Simulation summary

| Formula | Symmetry | Case | Method | Remark | Result | measured |
|---|---|---|---|---|---|---|
| cubic SrSnO$_{3}$ | - | - | PBE | - | ΔH$_{f}$ -2.11 eV per atom | - |
| BeZn2Se3 | Immm | - | MACE-MPA-0 (machine-learned potential) | - | volume per atom 17.7 Å³/atom | - |
| Ba$_{3}$Mg$_{2}$Bi$_{3}$ | P$\bar{4}$m2 | under 3 GPa | PBE | doubtful: the average over energy may be far from the value at the Fermi level itself, and can even change the other way | N(E) within ~0.2 eV of E$_{F}$ 0.353 states/eV per atom | - |
| GaAlN2 | P2/m | - | PBE | doubtful: it includes the strain energy of another functional's geometry | energy relative to the ordered Pm structure 2.974 meV/atom | - |
| MgAl$_{2}$SiO$_{6}$ | P$\bar{3}$m1 | (0001)-plane biaxial strain: -1.5% | r²SCAN0 | - | calculated smallest valence-to-conduction band gap at the same k-point 4.856 eV | - |
| GaAlNSb | Pmm2 | - | PBE | - | ρ 5.047 g/cm^3; average nearest-neighbor distance ⟨d$_{NN}$⟩ 2.154 Å; lattice parameter a 3.172 Å; b-axis lattice constant 4.111 Å; length of lattice vector c 5.867 Å; mean bond length between the Sb site and its 4 nearest neighbours 2.814 Å | - |
| ordered Cd$_{0.5}$Zn$_{0.5}$S | P$\bar{4}$m2 | - | PBEsol | without LO-TO splitting | highest optical phonon frequency at Γ 307 cm^-1 | - |
| YGaAl$_{2}$N$_{4}$ | P$\bar{4}$2m | - | PBEsol | - | orientationally averaged effective hole mass (harmonic average) 1.596 mₑ; polycrystalline shear modulus in the Voigt-Reuss-Hill approximation 58.73 GPa; VRH Young's modulus 157.5 GPa; stiffness matrix element C11 215.8 GPa; stiffness matrix element C12 137.2 GPa | - |
| Ce3ZrO8 | P4/mmm | - | PBE+U | - | frequency of the lowest Γ-point optical mode (negative values denote imaginary frequencies) -73.12 cm^-1 | - |
| InGa3O6 | Cm | - | PBE | without LO-TO splitting | highest optical phonon frequency at Γ 715 cm^-1 | - |
| AlB2-type ZrB$_{2}$ | - | - | PBE | - | N(E) within ~0.2 eV of E$_{F}$ 0.105 states/eV per atom; intraband plasma frequency ω$_{p}$ (isotropic average) 4.394 eV; intraband plasma energy for polarisation parallel to the basal plane 4.455 eV; Drude plasma energy ħω_p along the c axis 4.270 eV; ⟨ρλ⟩ (orientational average) 23.09 10⁻¹⁶ Ω m²; ρ$_{0λ}$ within the basal plane 22.47 10⁻¹⁶ Ω m² | - |
| Cd$_{5}$S$_{3}$SeTe | Imm2 | - | HSE06+D3(BJ) | - | calculated smallest valence-to-conduction band gap at the same k-point 1.401 eV | - |
| layered hexagonal AlN | - | initial symmetry P63/mmc | PW91 | - | bulk modulus B 206 GPa | AlN (wurtzite, P63mc): bulk modulus = 207.9 GPa |
| Bi$_{2}$MnFeO$_{6}$ | P4/mmm | under 4 GPa | PW91 | - | magnetization M 0.66 Bohr magnetons per atom | - |
| monoclinic InSe | C2/m | - | r²SCAN+D3(BJ) | doubtful | conduction-band effective mass 0.25 mₑ | InSe (phase not stated): electron mass = 0.143 m_e |
| wurtzite BN | - | - | PBE0+D4 | - | calculated E$_{g}$ 7.30 eV | BN (h-BN, P63/mmc): band gap = 5.97 eV (approximate) |
| elpasolite Cs2KInF6 | Fm-3m | - | PBEsol | doubtful: the k-points may have missed a band edge, or a crossing of bands | orientationally averaged effective hole mass (harmonic average) 2.520 mₑ | - |
| MoSSe | Cm | (100)-plane biaxial strain: +1.5% | PBE+D3(BJ) | - | volume per atom 19.0 Å³/atom | - |
| La$_{2}$YAl$_{3}$O$_{9}$ | Cmmm | (001)-plane biaxial strain: +2.4% | HSE06@PBE | - | calculated smallest valence-to-conduction band gap at the same k-point 4.970 eV | - |
| Hf$_{3}$VO$_{8}$ | P$\bar{4}$m2 | - | PBEsol | - | volume per atom 10.5 Å³/atom | - |
| ZrMnSi | Pnma | moments aligned ferromagnetically | PBEsol | - | N(E) within ~0.4 eV of E$_{F}$ 0.754 states/eV per atom; spin polarization near the Fermi level 12.34 %; highest spin moment of any atom 1.658 Bohr magnetons | - |
| MgNiTi$_{2}$O$_{6}$ | R3 | (0001)-plane biaxial strain: +1% | rigid-ion Morse (force field) | - | volume per atom 10.6 Å³/atom | - |
| Ba$_{3}$LaTaAl$_{3}$O$_{12}$ | Amm2 | - | PW91 | doubtful: it includes the strain energy of another functional's geometry | ΔH$_{f}$ -2.94 eV per atom | - |
| Ba$_{2}$ZrSnO$_{6}$ | P4/mmm | at the lattice parameters of Ba$_{2}$TiSnO$_{6}$ | r2SCAN | - | calculated smallest valence-to-conduction band gap at the same k-point 5.065 eV | unstrained BaZr0.5Sn0.5O3 (alloy, Pm-3m): band gap = 4.2 eV (UV-vis diffuse reflectance at room temperature) |